Calculated properties

LaYNi₂O₅ [Pm, #6] / DFT (PBEsol) / arithmetic mean of the Voigt and Reuss shear moduli 61.08 GPa / polycrystalline Young's modulus (Hill) 161.7 GPa / highest Γ-point phonon frequency of the simulation cell 611.4 cm⁻¹ / alloy formation enthalpy from the P42/m parent compounds La₂Ni₂O₅ and Y₂Ni₂O₅ 10.66 meV per atom / Voigt-Reuss-Hill Poisson ratio ν_VRH 0.324 / polycrystalline P-wave velocity 5.996 km/s
PtSi₂ [Pnnm, #58] / OFR2 / electronic density of states near the Fermi level (within about 0.4 eV) 0.327 states/eV per atom
BaZrF6 [Cmme], (110) surface, 12.6 Å film / hybrid DFT (HSE06) / calculated bandgap energy 8.57 eV
VSnS₂Se₂ [Pm, #6] / DFT-LDA / electronic density of states near the Fermi level (within about 0.2 eV) 0.495 states/eV per atom / spin polarization near the Fermi level 47.75 % / largest on-site spin moment 0.717 μ_B
Pt₃In₄ [R3̄m, #166] / r2SCAN+SOC / electronic density of states near the Fermi level (within about 0.4 eV) 0.403 states/eV per atom
Mg4TeSe3 [Pm-3m] / hybrid DFT (HSE06) / onset of the high-absorption region (α ≥ 10/μm) 4.049 eV / reflectance at 589 nm 20.25 % / refractive index n (λ = 589 nm) 2.636 / optical constant k at λ = 589 nm 0.004 / refractive index n (λ = 193 nm) 2.242 / optical constant k at λ = 193 nm 2.337
Co₂Pt₃Cu [P4/mmm, #123] / hybrid DFT (HSE06) / calculated bandgap energy 0.00 eV
Cu₂MoO₅ [C2/m, #12], neutral missing O atom (v_O) (4-fold site), 32-atom cell, chemical potentials of the pure elements / hybrid DFT (HSE06) (remark: doubtful: it includes the strain energy of another functional's geometry) / formation energy 2.97 eV
Zr5S8 [R-3m], Cl substituting for S (4-fold site), 1 in 32 / DFT (PBEsol) (remark: doubtful) / energy of substitution 0.36 eV
Mo₂CrRuN₄ [P3m1, #156], (112̄0)-oriented surface, t_film = 7.0 Å / r2SCAN+rVV10 / WF 4.48 eV
NbPt₂ [Immm, #71] / DFT-LDA / electronic density of states near the Fermi level (within about 0.4 eV) 0.564 states/eV per atom
Pd₅Ni₄ [Immm, #71], Cu substituting for Ni (Cu_Ni), 25% Cu-doped / DFT (PBEsol) / lattice parameter a 2.679 Å / b-axis lattice constant 8.032 Å / c-axis lattice parameter 10.84 Å / average bond length at the dopant site (12 nearest neighbors) 2.625 Å / change in cell volume per atom 0.701 %
MgWPd₆ [P4/mmm, #123], neutral Mg-on-W antisite (Mg_W), 32-atom host supercell / DFT (r2SCAN) / electronic density of states near the Fermi level (within about 0.4 eV) 0.534 states/eV per atom
CoNi₆Cu [P4/mmm, #123], neutral Co-on-Ni antisite (Co_Ni) (next to 4 Co and 8 Ni), 32-atom host supercell / r2SCAN+rVV10 / electronic density of states near the Fermi level (within about 0.4 eV) 0.959 states/eV per atom / spin polarization near the Fermi level -69.63 % / net spin magnetisation per cell 24.54 μ_B / largest on-site spin moment 2.028 μ_B
Ba₂Au₂Sn [Immm, #71] / PET-OMat-S (machine-learned potential) / ΔHf -0.73 eV/atom
La₅In₂As [I4/mcm, #140], neutral missing La atom (v_La) (14-fold site), 32-atom cell, chemical potentials of the pure elements / vdW-DF2 (remark: doubtful: it includes the strain energy of another functional's geometry) / formation energy 0.78 eV
Ag₂HgSiS₃Te [Cm, #8] / hybrid DFT (HSE06) / atomic volume 24.6 Å³/atom
Nb₃Te₄ [P6₃/m, #176], Sn substituting for Nb (Sn_Nb), site fraction 1/12 / hybrid DFT (HSE06) / energy of substitution 2.51 eV
GaAs (gallium(III) arsenide) [P4₂/mnm, #136], (100)-oriented surface, t_film = 10.4 Å / HSEsol / electron affinity 3.92 eV; vs experiment: GaAs (F-43m): electron affinity = 4 eV (single crystal, (100) face, photoemission yield spectroscopy)
ScSe2 [C2/m], (001) surface, 10.4 Å film / DFT (PBEsol) / E_vac − E_VBM 5.16 eV
La₂Au₃Zn₆ [P31m, #157], neutral La-on-Zn antisite (La_Zn) (8-fold site), 33-atom cell, chemical potentials of the pure elements / BEEF-vdW (remark: doubtful: it includes the strain energy of another functional's geometry) / formation energy 1.42 eV
gamma′-trinickel aluminide / MS-PBEl / electronic density of states near the Fermi level (within about 0.4 eV) 0.562 states/eV per atom / spin polarization near the Fermi level -46.96 % / largest on-site spin moment 0.350 μ_B; vs experiment: ordered moment = 0.075 μB (cubic Cu3Au type (L1_2), for Ni, magnetisation)
BiIn₃Se₆ [P2₁/m, #11], Sn substituting for In (Sn_In) (site 2 of 3), site fraction 1/12 / DFT (PBEsol) / energy of substitution 0.59 eV
TaNbC2 [R3m], neutral Nb vacancy, 28-atom cell, from the pure elements / PET-OMAD-S (machine-learned potential) / formation energy 5.68 eV
Ga₃AlAs₄ [Amm2, #38] / DFT-LDA (remark: doubtful: it includes the strain energy of another functional's geometry) / ΔHf -0.35 eV/atom
Ti₃Rh₂Pt₂ [C2/m, #12], (001)-oriented surface, t_film = 12.6 Å / BLYP / WF 4.13 eV
Ca₂Mn₂O₂SSe [P1, #1], neutral missing O atom (v_O) (site 2 of 2), 32-atom cell, chemical potentials of the pure elements / r2SCAN+rVV10 (remark: doubtful: it includes the strain energy of another functional's geometry) / formation energy 5.52 eV
Li₂InAlSe₄ [I4̄2m, #121], neutral Cu interstitial (Cuᵢ), 40-atom cell, chemical potentials of the pure elements / DFT (r2SCAN) / formation energy 1.85 eV
Al₂Ga₂Se₄TeS [P1, #1] / DFT (r2SCAN) / ΔHf -0.81 eV/atom
Sc₂IrPt [P4/mmm, #123] / DFT (PBEsol) (remark: without LO-TO splitting) / maximum zone-center phonon frequency (no LO-TO splitting) 320 cm⁻¹
Sr₂MgSb₂ [Cmc2₁, #36] / SCAN+rVV10 / average electron effective mass 0.30 m₀
Mg₂VI₆ [P3̄1m, #162], ultrathin sheet, 2-layer / DFT-LDA / E_vac − E_VBM 4.89 eV